First-principles data

Formula  Symmetry  Case  Functional  Calculated electronic band gap [eV]  observed
Au12Ge (001) surface  Im-3  thickness t = 3.8 Å  DFT (r2SCAN)  0.00  -
Fe4PtPd2Ni3  P4mm  (110) surface, 3.7 Å film  DFT (r2SCAN)  0.00  -
ScAuAg  P4/mmm  (110) surface, 5.0 Å film  hybrid DFT (HSE06)  0.00  -
TiPtAuCu (100) surface  I-4m2  thickness t = 5.8 Å  PBEsol+DMFT  0.00  -
ordered Sn0.1Ge0.1Si0.8  Cm  -  GW (G₀W₀@r²SCAN)  0.85  -
MgFe4Sn6  I-42m  -  hybrid DFT (HSE06)  0.00  -
BiSb3S2Se4  Pm  -  HSE06+D3(BJ)  0.23  -
MnTe2  P-3m1  2D sheet, 1 ML  DFT (LDA)  0.00  -
ScTiCo2 (110) surface  P4/mmm  thickness t = 8.4 Å  DFT (PBEsol)  0.00  -
hexagonal Ni3Sn (10-10) surface  -  thickness t = 9.1 Å  r²SCAN+rVV10  0.00  bulk Ni3Sn (P63/mmc): band gap = 0 eV (metallic, no gap)
CaNiIn2  Cmcm  -  AM05  0.00  -
MnOF2 (010) surface  P21/c  thickness t = 12.3 Å  PBEsol+DMFT  0.00  -